1. TiHfCN (space group I4̄m2, No. 119): SevenNet-0 (machine-learned potential) polycrystalline shear modulus in the Voigt-Reuss-Hill approximation 141.1 GPa, polycrystalline Young's modulus (Hill) 359.9 GPa, elastic stiffness c11 551.0 GPa, elastic stiffness c12 143.1 GPa, elastic stiffness c13 117.3 GPa, elastic stiffness c33 547.3 GPa
2. hafnium orthosilicate (HfSiO₄) (space group Cmmm, No. 65): DFT (LDA) V/N 9.9 Å3/atom; vs measured: HfSiO4 (I41/amd): volume 10.73 Å³/atom (diffraction)
3. CsOs₂O₆ (space group Fd3̄m, No. 227): DFT (r2SCAN) density of electronic states g(E) within roughly 0.4 eV on either side of the Fermi level 0.581 states/eV per atom
4. GdWO₄Cl (space group C2/m, No. 12): PBE+U net magnetization 1.00 Bohr magnetons per atom
5. ordered GaTe₀.₅Se₀.₅ (space group P3m1, No. 156): PBEsol+D3 heat of formation -0.43 eV atom⁻¹
6. LaPdCu₄ (space group R3m, No. 160), at 3 GPa: PET-OMat-S (machine-learned potential) V/N 15.8 Å3/atom
7. ordered AlSb₀.₂₅As₀.₇₅ (space group P4̄3m, No. 215): DFT-PBE reciprocal of the direction-averaged inverse hole effective mass 0.192 m_0, polycrystalline shear modulus in the Voigt-Reuss-Hill approximation 36.73 GPa, polycrystalline Young's modulus (Hill) 91.94 GPa, elastic stiffness c11 95.51 GPa, elastic stiffness c12 44.75 GPa
8. HfZr₂NbO₈ (space group Pmm2, No. 25), +1.5% [100] uniaxial strain: DFT-PBE (remark: doubtful) density of electronic states g(E) within roughly 0.4 eV on either side of the Fermi level 0.257 states/eV per atom